Computed values

cubic double perovskite Ba2CaOsO6 by MACE-MPA-0 (machine-learned potential) → volume per atom 15.1 Å³ per atom; vs expt.: volume 14.60 Å³/atom (diffraction)
ordered HfS0.25Se0.25Te1.5, sheet, lattice parameters set to Mo4SSeTe6 values by PBE+D3(BJ) → avg. NN distance r_NN 2.691 Å, distance between the outermost atomic planes 11.05 Å, average distance from the Hf site to its 8 nearest neighbors 2.924 Å
HfSnO4 (space group I41/a) by r2SCAN → calculated min. direct gap 3.829 eV
inverse spinel ferroferric oxide, biaxially strained by +2.4% in the (001) plane by r2SCAN (remark: not the ground state) → net magnetization 2.00 μ_B/atom; vs expt.: unstrained Fe3O4 (magnetite, Fd-3m): saturation moment per atom 0.586 μB (0 K)
MgCu5S3Se3 (space group P3m1) by r2SCAN → average DOS within approximately ±0.4 eV of the Fermi level 0.688 states/eV per atom
Ag3Ni (space group Pm-3m) by EAM (force field) → Voigt–Reuss–Hill shear modulus 40.81 GPa, E_Hill 109.8 GPa, elastic stiffness constant C11 148.9 GPa, elastic stiffness constant C12 103.1 GPa, elastic stiffness constant C44 60.10 GPa, Voigt-Reuss-Hill Poisson ratio ν_VRH 0.345
SiO2 (space group I41/amd) by PBE (remark: doubtful: it includes the strain energy of another functional's geometry) → enthalpy of formation -2.47 eV atom⁻¹; vs expt.: SiO2 (alpha, P3121): formation enthalpy -910.94 kJ/mol (298 K)
MnNiAl2 (space group P4/mmm) by MACE-MPA-0 (machine-learned potential) → volume per atom 12.6 Å³ per atom
rock-salt gallium(III) arsenide (space group Fm-3m) by PBEsol → incompressibility 83 GPa; vs expt.: GaAs (zincblende, F-43m): bulk modulus 77 GPa
AuCuSn8 (space group C222), +1% biaxial (001) strain at constant perpendicular cell length by PBE → avg. NN distance r_NN 2.834 Å, shortest Au–neighbor distance in the first coordination shell 2.921 Å, maximum distance from Au to its first-shell neighbors 2.959 Å
IF3 (iodine trifluoride) (space group Cmc2_1) by rev-vdW-DF2 → mass per unit volume 4.285 g/cm³, avg. NN distance r_NN 2.016 Å, lattice constant c 6.847 Å, average distance from the I site to its 2 nearest neighbors 1.949 Å
ordered Si0.5Ge0.5 (space group Pmm2) by GFN1-xTB (tight binding) → min. optical phonon freq. at Γ (imag. as negative) 61.24 cm^-1
GeSi2 (space group P3m1), +2% [0001] uniaxial strain by GFN1-xTB (tight binding) → hole effective mass m_h* harmonically averaged over directions 0.249 m₀, ΔE vs. the undeformed cell 3.566 meV/atom, axial stress under uniaxial loading (tensile positive) 2.496 GPa
rhombohedral germanium monotelluride, biaxially strained by +3% in the (0001) plane by MACE-MPA-0 (machine-learned potential) → ΔE vs. the undeformed cell 10.88 meV/atom, average in-plane stress (tensile positive) 2.031 GPa
ordered InTe0.25S0.25Se0.5, sheet by HSE06@PBE → calculated E_g 2.01 eV
WS2 (tungsten disulphide), sheet, both in-plane lattice constants changed by -1.5% by LDA → avg. NN distance r_NN 2.375 Å, distance between the outermost atomic planes 3.154 Å, shortest W–neighbor distance in the first coordination shell 2.375 Å, maximum distance from W to its first-shell neighbors 2.375 Å
In2PN (space group R3m) by PBEsol → enthalpy of formation 0.06 eV atom⁻¹
GeBi2Sb2Se7 (space group P3m1), biaxially strained by -1% in the (0001) plane by HSE06@PBE (remark: doubtful: the step to a band edge, which was taken from another method's bands, may not hold here) → calculated min. direct gap 0.372 eV
rock-salt scandium mononitride, lattice parameters set to HfN values by PET-OMat-S (machine-learned potential) → longitudinal sound velocity v_l (polycrystalline) 9.577 km/s, polycrystalline transverse sound velocity 5.939 km/s, Debye temperature derived from elastic moduli 860.0 K; vs expt.: unstrained ScN (Fm-3m): Debye temperature 721 K
In3Ga2AlSb6 (space group Cm) by r2SCAN → enthalpy of formation -0.22 eV atom⁻¹
MnSb2O6 (space group P321) by PBE+U → net magnetization 0.18 μ_B/atom; vs expt.: saturation moment per atom 0.5444 μB (trigonal chiral layered, powder, in a saturating field, 2.4 K, pulsed-field magnetisation)
Ba3Zr2HfO9 (space group P-3m1) by SevenNet-l3i5 (machine-learned potential) (remark: without LO-TO splitting) → highest phonon wavenumber at q = 0 (without LO–TO splitting) 770 cm^-1
PbZn5S3Se3 (space group P3m1) by PBE → electron effective mass m* 0.88 m₀
GeSiO4 (space group I41md) by r2SCAN (remark: doubtful: it includes the strain energy of another functional's geometry) → enthalpy of formation -2.29 eV atom⁻¹
BaSrMoWO8 (space group I-4), on the lattice of BaCaMoWO8 by HSE06 → calculated E_g 5.48 eV
HgInGaTe4 (space group I-4) by PBE → Debye temperature derived from elastic moduli 147.6 K
Y2O3 (yttria) (space group P-42_1c), lattice parameters set to Bi2O3 values by PBEsol → avg. NN distance r_NN 2.149 Å, average distance from the Y site to its 5 nearest neighbors 2.204 Å
MnFeGaAs (space group P2_1), biaxially strained by +0.75% in the (010) plane by LDA → calculated E_g 0.00 eV
HfZrIrP (space group Pm) by MACE-MPA-0 (machine-learned potential) → Voigt–Reuss–Hill shear modulus 67.54 GPa, E_Hill 178.0 GPa
VCo2NiSi2 (space group Pmn2_1), under 4 GPa by PBE → a-axis length 3.620 Å, cell parameter along the b axis 5.615 Å, lattice constant c 6.808 Å, mass per unit volume 6.807 g/cm³, avg. NN distance r_NN 2.312 Å, shortest V–neighbor distance in the first coordination shell 2.498 Å
FeCl2 (iron(II) chloride) (space group C2/m) by optB86b-vdW (remark: not the ground state) → average DOS within approximately ±0.4 eV of the Fermi level 0.940 states/eV per atom, largest local spin magnetic moment μ_spin 3.475 Bohr magnetons; vs expt.: FeCl2 (R-3m): ordered moment 4.5 μB (for Fe, neutron diffraction)
CdTiPAs (space group R3m), biaxially strained by -2% in the (0001) plane by PBEsol → ΔE vs. the undeformed cell 5.158 meV/atom, average in-plane stress (tensile positive) -1.579 GPa